With GGA-PBE, we obtain for As at the Se position in a sheet of VSe$_{2}$ (7.14% As) a vertical distance between the top and bottom atoms of 3.224 Å, a ⟨d⟩ from the doped site to its 3 NNs of 2.518 Å and a change in the in-plane area per atom of -0.501 %.

Calculations on Ge substituting for Ga (site 3 of 5) in Ga5AlP3Sb3 in P3m1 (20% Ge) with GGA-PBE yield a unit cell dimension a of 4.186 Å, a cell parameter along the c axis of 20.16 Å, a ⟨d⟩ from the doped site to its 4 NNs of 2.534 Å and a volume change per atom of 1.318 %.

Calculations on a sheet of WMoS2Se2 in Cm (2 layers) with HSE06@PBE yield a computed bandgap of 1.65 eV. Experimentally, WMoS2Se2 (alloy, P63/mmc) has an optical gap of 1.74 eV (nanostructure, UV-Vis absorbance).

Calculations on MoNbSe$_{4}$ in P$\bar{6}$m2, #187 with PBE+D3(BJ) yield a unit cell dimension a of 3.364 Å and a cell parameter along the c axis of 12.29 Å.

With GGA-PBE, we obtain for NbSiC$_{2}$ in P6$_{3}$mc, #186 a computed bandgap of 0.00 eV.

Calculations on Ni at the Ag position in Ag$_{2}$Li in P$\bar{3}$m1, #164 (1 in 18) with GGA-PBE yield a unit cell dimension a of 2.916 Å, a cell parameter along the c axis of 6.762 Å, a ⟨d⟩ from the doped site to its 12 NNs of 2.829 Å and a volume change per atom of -1.922 %.

With r²SCAN+D3(BJ), we obtain for HfSSe in P2$_{1}$/m, #11 a formation energy from the elements of -1.73 eV atom⁻¹.

Calculations on a (10$\bar{1}$0)-oriented InAlO$_{3}$ surface in P6$_{3}$/mmc, #194 (11.3 Å film) with HSE06@PBE yield an electron affinity (EA) of 3.89 eV.

Calculations on a freestanding sheet of ZrS$_{2}$ in P6$_{3}$mc, #186 (1 layer) with PBE+D3(BJ) yield an electron affinity (EA) of 5.29 eV.

Calculations on a (110)-oriented ordered Ge$_{0.5}$Si$_{0.5}$O$_{2}$ surface in C222$_{1}$, #20 (15.0 Å film) with PBE0@PBE yield an electron affinity (EA) of 2.97 eV.

With GGA-PBEsol, we obtain for Ga at the Al position in B2 AlIr (1 in 16) (remark: doubtful) an average DOS within approximately ±0.4 eV of the Fermi level of 0.263 states/eV per atom.

With GGA-PBEsol, we obtain for ordered Hf$_{0.5}$Zr$_{0.5}$O$_{2}$ in Pc, #7 a volumetric mass density of 8.351 g/cm³, a mean NN distance of 2.060 Å, a unit cell dimension a of 5.048 Å, a unit-cell edge length b of 5.026 Å, a cell parameter along the c axis of 5.231 Å and a lattice parameter β (conventional cell) of 90.19 °.

With GGA-PBE, we obtain for a (010)-oriented Fe$_{2}$Mn surface in Cmmm, #65 (6.0 Å film) (remark: doubtful) an average DOS within approximately ±0.2 eV of the Fermi level of 1.345 states/eV per atom, a spin polarization near the Fermi level of -16.20 % and a largest single-site spin moment (m$_{max}$) of 2.654 μB.

Calculations on rock-salt HfN in Fm-3m with r²SCAN yield a K$_{0}$ of 284 GPa. In experiments on HfN (Fm-3m), the bulk modulus is 306 GPa (rock salt).

Calculations on Sr3Zn6Sb2As4 in C2/m with GGA-PBEsol yield an avg. distance from Sb to its 4 NNs of 2.700 Å and an avg. distance from As to its 4 NNs of 2.544 Å.

Calculations on a (100)-oriented Zn$_{2}$MgO$_{3}$ surface in C2, #5 (14.5 Å film) with GGA-PBEsol yield a surface energy per unit area of 1.22 J/m2.

Calculations on a film with its surfaces parallel to the (100) planes of ordered PtGe$_{0.5}$Si$_{0.5}$ (about 8 Å thick ({110} on the underlying tetragonal axes), with Ta for the outermost Ge) with GGA-PBE yield an average DOS within approximately ±0.2 eV of the Fermi level of 0.437 states/eV per atom.

With optB88-vdW, we obtain for Ta at the Nb position in SnNbS$_{2}$Se$_{2}$ in P3m1, #156 (1 in 4) a substitution energy E$_{sub}$ of -0.09 eV.

With GGA-PBEsol, we obtain for K3NaSe2O6 in P-3 a mean atomic volume of 17.1 Å^3/atom.

Calculations on a (110)-oriented CsCl-type CsBr surface (9.0 Å film) with GGA-PBE yield an electron affinity (EA) of 1.27 eV.

Calculations on Ga5P2As3 in R3m with GGA-PBEsol yield a mean atomic volume of 21.6 Å^3/atom.

Calculations on a (10-10) film of AgTiGe (about 12 Å thick (on the ordered crystal's own axes), with Pd for the outermost Ag) with WC yield a net spin moment of 0.15 Bohr magnetons per atom.

Calculations on vanadium at the Si position in willemite-II Si$_{3}$N$_{4}$ (1 in 12) with GGA-PBE yield a substitution energy E$_{sub}$ of 1.64 eV.

With GGA-PBE, we obtain for Ge$_{2}$Si$_{2}$N$_{4}$SO in Cm, #8 a formation energy from the elements of -0.83 eV atom⁻¹.

Calculations on a neutral C interstitial in Zr2CN in P4/mmm (32-atom cell) with r²SCAN yield an average DOS within approximately ±0.4 eV of the Fermi level of 0.241 states/eV per atom.

Calculations on the (010) surface of monoclinic HfO2 in P21/c (7.8 Å film) with HSE06@PBE yield an electron affinity (EA) of 1.57 eV. Experiment gives HfO2 (phase not stated) an electron affinity of 2.7 eV.

With HSE06@PBE, we obtain for the (100) surface of InGaS2 in Pmn21 (7.5 Å film) a computed lowest direct bandgap of 2.262 eV.

Calculations on ordered Ni$_{3}$Ge$_{0.5}$Si$_{0.5}$ in P4/mmm, #123 with WC (remark: doubtful) yield an average DOS within approximately ±0.4 eV of the Fermi level of 0.572 states/eV per atom.

With EAM (force field), we obtain for Al$_{2}$PtCoMo$_{12}$ in Fm$\bar{3}$, #202 a K$_{0}$ of 216 GPa.

With GGA-PBEsol, we obtain for the neutral P self-interstitial in SnNaP in P6$_{3}$mc, #186 (24-atom cell, from the pure elements) (remark: doubtful: it includes the strain energy of another functional's geometry) a formation enthalpy of 1.43 eV.

Calculations on Si at the N position in LiH$_{2}$N in Fddd, #70 (25% Si) with GGA-PBEsol yield a computed max. energy gap near E$_{F}$ of 0.672 eV and a computed E$_{LUMO}$ − E$_{HOMO}$ of 0.374 eV.

Calculations on a film with its surfaces parallel to the (111) planes of Ag$_{2}$O (about 11 Å thick, with S for the outermost O) with GGA-PBEsol yield an electron affinity (EA) of 4.58 eV.